DFT results

trifluoroamine oxide (NOF3) [Pnma] | HSE06+D3 | computed Eg (direct): 8.26 eV | crystallographic density Dx: 1.81 g/cm³ | energy relative to competing phases: -95 meV atom⁻¹
double perovskite barium indium niobate | HSE06 | computed Eg (direct): 5.17 eV
IrRh3O6 [R3] | HSE06 | computed Eg (direct): 2.30 eV
BiLa2NaSeS [P-3m1] | HSE06 | computed Eg (direct): 0.98 eV
dilithium cyanamide (Li2CN2) [I4/mmm] | HSE06 | computed Eg (direct): 4.88 eV
Al4GaP5 [Imm2] | HSE06 | computed Eg (direct): 2.31 eV | computed band gap with SOC: 2.25 eV | crystallographic density Dx: 2.69 g/cm³ | energy relative to competing phases: 2 meV atom⁻¹
BaHf(BO3)2 [R-3] | HSE06 | computed Eg (direct): 6.60 eV
K2Ge2S5·H2O [P1] | HSE06 | computed Eg (direct): 3.98 eV
NaScSe2O6 [P-3] | HSE06 | computed Eg (direct): 5.57 eV | computed band gap with SOC: 5.49 eV [experiment: NaScSe2O6 (Pnma): optical gap = 5.5 eV (298 K, UV-vis diffuse reflectance)]
AgTaO3 [R-3c] | HSEsol | computed Eg (direct): 3.42 eV | crystallographic density Dx: 9.47 g/cm³ | energy relative to competing phases: 4 meV atom⁻¹ [experiment: AgTaO3 (perovskite type): density = 9.244 g/cm³ (X-ray cell volume)]
Tl4AgGaTe4 [C2] | HSE06 | computed Eg (direct): 1.58 eV | computed band gap with SOC: 0.89 eV
Cd2Se3S [P21] | HSE06 | computed Eg (direct): 1.85 eV
chalcopyrite SnBeAs2 | HSE06 | computed Eg (direct): 1.53 eV | crystallographic density Dx: 5.22 g/cm³ | energy relative to competing phases: -63 meV atom⁻¹
zinc-blende indium monoarsenide [F-43m] | HSE06 | computed Eg (direct): 0.25 eV [experiment: band gap = 0.36 eV (cubic, 300 K)]
Hg3S2O7 [C2/c] | HSE06 | computed Eg (direct): 3.00 eV | computed band gap with SOC: 3.04 eV
HgGe22P6H6 [R-3] | HSE06 | computed Eg (direct): 2.11 eV
NbLuO3 [Ima2], ISPIN = 1 | r2SCAN+rVV10 | computed Eg (direct): 1.68 eV
CaAl2Se4 [Cccm] | HSE06 | computed Eg (direct): 4.06 eV
Ga2MgGeSb4 [I-4] | HSE06 | computed Eg (direct): 0.29 eV
M-YTaO4 [C2/c] | HSE06 | computed Eg (direct): 5.91 eV | computed band gap with SOC: 5.74 eV [experiment: band gap = 5.0 eV (transmittance), optical gap = 5.0 eV (single crystal, absorption edge from Tauc plots of polarized transmittance)]
BiAsTe2S [R3m] | HSE06 | computed Eg (direct): 0.57 eV
Al6Sb4Te3 [Imm2] | HSE06 | computed Eg (direct): 0.68 eV
monoclinic AlGaO3 | HSE06 | computed Eg (direct): 5.22 eV | computed band gap with SOC: 5.15 eV | crystallographic density Dx: 4.89 g/cm³ | energy relative to competing phases: 1 meV atom⁻¹ [experiment: AlGaO3 (alloy, R-3c): band gap = 6.45 eV (film, XPS energy-loss onset)]
Pd2HfSe2S4 [P-3m1] | HSE06 | computed Eg (direct): 1.29 eV
Ba3Li2Te2F4 [I4/mmm] | HSEsol | computed Eg (direct): 3.36 eV | crystallographic density Dx: 5.06 g/cm³ | energy relative to competing phases: 40 meV atom⁻¹
MgTiRuSi [F-43m] | HSE06 | computed Eg (direct): 1.59 eV
ZnMgAsI [P-3m1] | HSE06 | computed Eg (direct): 1.81 eV
TaSm6O12 [R-3] | HSE06 (remark: 4f levels left out) | computed Eg (direct): 1.78 eV
TlPF6 [R-3m] | HSE06 | computed Eg (direct): 7.45 eV | computed band gap with SOC: 6.73 eV
CdZnGa3As3S2 [Cm] | HSEsol | computed Eg (direct): 1.51 eV | crystallographic density Dx: 5.08 g/cm³ | energy relative to competing phases: 25 meV atom⁻¹
Tl2HgS4 [I-42d] | HSE06 | computed Eg (direct): 1.05 eV
ZnMgSb4 [F222] | r2SCAN | computed Eg (direct): 0.96 eV